Calculated properties

Ta6AlSiC4 (P-6m2) was studied in optB88-vdW, where its volume equals 13.1 A^3/atom.

BaSrTi2O6 (Pm) (at 1.5 GPa) was studied in PET-MAD-S 1.6 (machine-learned potential), where its volume equals 12.3 A^3/atom.

potassium lead bromide (K2PbBr6) (P4/mnc, no. 128) was studied in LAK, where its volume equals 33.8 A^3/atom.

intermetallic WMo2Al (Ama2, no. 40) (-1.2% [001] uniaxial strain) was studied in r²SCAN, where its volume equals 15.2 A^3/atom.

K4SnO4 (potassium orthostannate) (P-1, no. 2) ((001) plane strained biaxially by -1%) was studied in MACE-MPA-0 (machine-learned potential), where its volume equals 20.9 A^3/atom. In experiments on unstrained K4SnO4 (P-1), the volume is 19.83 Å³/atom (diffraction).

wurtzite boron phosphide was studied in GGA-PBEsol, where its volume equals 11.6 A^3/atom. Experimentally, BP (F-43m) has a volume of 11.68 Å³/atom (diffraction).

Sn2Si4CGe5 (P1, no. 1) was studied in PET-OMAD-S (machine-learned potential), where its volume equals 21.1 A^3/atom.

NbW2CN2 (P-6m2, no. 187) ((0001) plane strained biaxially by -2.4%) was studied in PET-OMAD-S (machine-learned potential), where its volume equals 10.0 A^3/atom.

Within PET-MAD-S 1.6 (machine-learned potential), barium strontium fluoride (BaSrF4) (P4/nmm, no. 129) is found to have a volume of 17.9 A^3/atom.

Within GGA-PBEsol, SnCdGe2N4 (Cm, no. 8) is found to have a volume of 13.5 A^3/atom.

Within MACE-MPA-0 (machine-learned potential), Hg2MgSTe2 (Imm2) is found to have a volume of 32.7 A^3/atom.

AlNbO2Se2 (Cmmm, no. 65) was studied in GGA-PBEsol, where its volume equals 15.2 A^3/atom.

Within GGA-PBEsol, Rb2AgInCl6 double perovskite (Fm-3m) (-1.5% biaxial strain in the (001) plane) is found to have a volume of 26.9 A^3/atom.

GeSiP2O (Cc) was studied in GGA-PBEsol, where its volume equals 18.6 A^3/atom.

Within optB88-vdW, CdSbSe3 (C2/m, no. 12) is found to have a volume of 28.8 A^3/atom.

Within GGA-PBEsol, PtGe (platinum monogermanide) (F-43m, no. 216) is found to have a volume of 21.4 A^3/atom. When PtGe (Pnma) is measured, the volume is 16.14 Å³/atom (diffraction).

Within GGA-PBE, Zr5Te2Se2 (C2/m, no. 12) ((100) plane strained biaxially by +1%) is found to have a volume of 24.0 A^3/atom.

Within r2SCAN+D3(BJ), niobium tungsten sulfide (NbW3S8) (Pmm2, no. 25) ((010) plane strained biaxially by +3.6%) is found to have a volume of 19.4 A^3/atom.

Within GGA-PBE, Ba3Co4Sn4 (I-43m) is found to have a volume of 24.0 A^3/atom.

Within MACE-MPA-0 (machine-learned potential), hafnium zirconium titanium silicide (HfZr2TiSi4) (Pmm2, no. 25) (external pressure of 6 GPa) is found to have a volume of 16.4 A^3/atom.

WSeTe (P-3m1, no. 164) ((0001) plane strained biaxially by -1%) was studied in rev-vdW-DF2, where its volume equals 22.6 A^3/atom.

MgZn2O3 (C2/m) (+0.75% biaxial strain in the (001) plane) was studied in rigid-ion Morse (force field), where its volume equals 9.3 A^3/atom.

orthorhombic platinum silicide (Pnma, no. 62) (+1% [100] uniaxial strain) was studied in MACE-MPA-0 (machine-learned potential), where its volume equals 15.2 A^3/atom. When unstrained PtSi (Pnma) is measured, the volume is 14.95 Å³/atom (diffraction).

Hg7S5Se2 (I-4m2, no. 119) was studied in PBE+D3, where its volume equals 27.3 A^3/atom.

C49 titanium disilicide was studied in PET-MAD-S 1.6 (machine-learned potential), where its volume equals 14.1 A^3/atom. Experiment gives TiSi2 (Fddd) a volume of 14.14 Å³/atom (diffraction).

intermetallic AlCu (R-3m, no. 166) (-1.2% [0001] uniaxial strain) was studied in rVV10, where its volume equals 13.8 A^3/atom. In the lab, unstrained AlCu (C2/m) shows a volume of 14.03 Å³/atom (diffraction).

TiSi (titanium monosilicide) (Cmmm, no. 65) was studied in GGA-PBEsol, where its volume equals 14.1 A^3/atom.

GaB5N3P3 (P3m1, no. 156) was studied in r2SCAN+D3(BJ), where its volume equals 9.7 A^3/atom.

molybdenum rhenium sulfide (Mo3ReS8) (Imm2, no. 44) ((010) plane strained biaxially by +1.5%) was studied in GFN1-xTB (tight binding) (remark: doubtful: it relaxed to a cell whose proportions differ from the given one's by over 8%), where its volume equals 18.2 A^3/atom.

Within r²SCAN, Li3Ag (I4/mmm) is found to have a volume of 16.7 A^3/atom.

Within LDA, ScIn2P2As (P-6m2, no. 187) is found to have a volume of 26.5 A^3/atom.

cobalt zinc oxide (CoZnO2) (P3m1, no. 156) ((0001) plane strained biaxially by +1.2%) was studied in PET-OMat-S (machine-learned potential), where its volume equals 12.5 A^3/atom.